| formula | symmetry | system | method | result | lab value |
|---|---|---|---|---|---|
| Mg3GeS2Se2 | Cmmm, no. 65 | - | PET-OMat-S (machine-learned potential) | formation energy -1.01 eV atom⁻¹ | - |
| KCNS | Pbcm | +3% uniaxial strain along [100] | DFT-PBEsol | lattice parameter a 6.860 Å; lattice parameter b 6.476 Å; c-axis lattice parameter 7.474 Å; mass density 1.944 g cm⁻³; mean distance to the closest neighbouring atom 1.730 Å; shortest center-to-vertex distance in the N coordination polyhedron 1.193 Å | KCNS (Pbcm): a = 6.66, b = 6.635, c = 7.58 Å (diffraction, on the paper's own axes); unstrained KCNS (Pbcm): density = 1.88 g/cm³ (298 K) |